Simulation summary

Ba2BiO3F [#129] by SevenNet-l3i5 (machine-learned potential) -> lowest zone-center optical phonon frequency (negative if imaginary) -79.46 1/cm
InGaB4As6 [#8], uniaxial strain ∥ [001]: -1% by HSE06 -> a-axis lattice constant 6.320 angstrom, b-axis length 10.88 angstrom, c-axis length 6.258 angstrom, theoretical density 5.587 g/cc, mean distance to the closest neighbouring atom 2.146 angstrom, shortest As–neighbor distance in the first coordination shell 2.074 angstrom
MgVO3 [#63], biaxially strained by +2.4% in the (100) plane by TASK -> total magnetic moment per atom 0.20 μB per atom
Cu2In3Si2 [#12] by r2SCAN -> atomic volume 18.9 Å^3/atom
Ag2Ga2S3Se [R3m] by rev-vdW-DF2 -> electronic DOS in a window of about ±0.2 eV centered on the Fermi energy 0.400 states/eV per atom
ordered Ge1.5Si1.5N4 [#5] by PBEsol (remark: doubtful) -> hole effective mass mh* harmonically averaged over directions 1.399 m₀
C6H4FNO [#4] by GAM -> calculated bandgap energy 0.65 eV
NdGaO3 [#62], biaxially strained by +2% in the (001) plane by PBEsol -> largest on-site spin moment 2.831 μB, E(ε) − E(0) 6.672 meV atom⁻¹, direction-averaged in-plane stress σip (positive for tension) 4.822 GPa; vs expt.: NdGaO3 (Pnma): ordered moment 1.1 μB (for Nd, roughly, below about 1 K, by neutron diffraction, on a powder)
InGaSSe [#160], +1.6% biaxial (0001) strain at constant perpendicular cell length by r2SCAN0 -> calculated bandgap energy 2.17 eV
Hf2TiN [#65] by HSE12s -> electronic DOS in a window of about ±0.2 eV centered on the Fermi energy 0.417 states/eV per atom, mean carrier speed at the Fermi energy 4.290 10⁵ m/s
K2Hf2O5 [#12] by SCAN+rVV10 -> optical absorption threshold at 10 per micron 5.861 eV, optical reflectivity at a wavelength of 589 nm 8.319 %, n(589 nm) 1.811, extinction coefficient at 589 nm 0.000, n(193 nm) 2.444, extinction coefficient at 193 nm 0.403
SnSi5 [#13] by r2SCAN -> atomic volume 22.2 Å^3/atom
monoclinic benzene (C6H6) [P21/c] by HSE06+D3 (remark: doubtful: two programs disagree under rVV10) -> atomic volume 9.6 Å^3/atom; vs expt.: volume 8.37 Å³/atom (120 K, diffraction)
eriochalcite (H4CuO2Cl2), at 2.5 GPa by r2SCAN+D3(BJ) -> distance from Cl to its farthest first-shell neighbor 2.290 angstrom, change in cell volume -7.893 %
Ag6Pd [#148] by GFN1-xTB (tight binding) -> bulk modulus K 117 GPa
ordered Hf3Te0.75S0.25 [#1], biaxially strained by +3.6% in the (001) plane by r2SCAN (remark: doubtful) -> E(ε) − E(0) 36.07 meV atom⁻¹
CoPtO4 [#109], opposite spins on successive (001) layers by PBEsol -> total magnetic moment per atom 0.00 μB per atom
Sc2Co3In [P63/mmc] by HSE06 -> atomic volume 16.9 Å^3/atom
UIn3 [#221] by r2SCAN -> atomic volume 24.8 Å^3/atom; vs expt.: volume 24.35 Å³/atom (diffraction)
C2Cl4 [P21/c], at 2 GPa by MACE-MPA-0+D3(BJ) (machine-learned potential) (remark: doubtful: it relaxed to a cell whose proportions differ from the given one's by over 8%) -> atomic volume 19.6 Å^3/atom
Bi2Te3 [#43], biaxially strained by +1% in the (100) plane by GFN1-xTB (tight binding) (remark: doubtful: it relaxed to a cell whose proportions differ from the given one's by over 8%) -> E(ε) − E(0) 0.940 meV atom⁻¹, direction-averaged in-plane stress σip (positive for tension) 0.500 GPa
RuCuAl4 [#12] by LDA -> electronic DOS in a window of about ±0.2 eV centered on the Fermi energy 0.224 states/eV per atom
C2Cl4N3P [#63], uniaxial strain ∥ [001]: -2% by r2SCAN+D3(BJ) -> hole effective mass mh* harmonically averaged over directions 1.857 m₀, E(ε) − E(0) 0.834 meV atom⁻¹, σ_uniaxial (tensile > 0) -0.756 GPa
ordered GaTe0.5Se0.5 [#187], P-6m2 atomic arrangement with 33% mixed pairs by MACE-MPA-0+D3(BJ) (machine-learned potential) -> atomic volume 26.7 Å^3/atom
A15 Ti3Sb by PET-MAD-S 1.6 (machine-learned potential) -> atomic volume 17.6 Å^3/atom; vs expt.: volume 17.76 Å³/atom (diffraction)
Mg2Ga2S5 [#164] by HSE06+D3 -> atomic volume 20.0 Å^3/atom
HfSnS4 [#12], biaxially strained by +1.5% in the (100) plane by LDA -> calculated bandgap energy 0.00 eV
CoPt2Cu2 [#164], uniaxial strain ∥ [0001]: +1.2% by r2SCAN -> total magnetic moment per atom 0.47 μB per atom
CaRuCuSi2 [#5] by HSE06 (remark: doubtful: it includes the strain energy of another functional's geometry) -> ΔHf -0.57 eV atom⁻¹
ReMo3S7Se [#156] by r2SCAN (remark: doubtful: it includes the strain energy of another functional's geometry) -> ΔHf -0.80 eV atom⁻¹
ordered Al0.5In0.5S [#160] by LDA -> ΔHf -0.89 eV atom⁻¹
ScGaAlN3 [#156], applied [0001]–[11-20] shear of +3.6% by PBEsol (remark: without LO-TO splitting) -> highest phonon wavenumber at q = 0 (without LO–TO splitting) 705 1/cm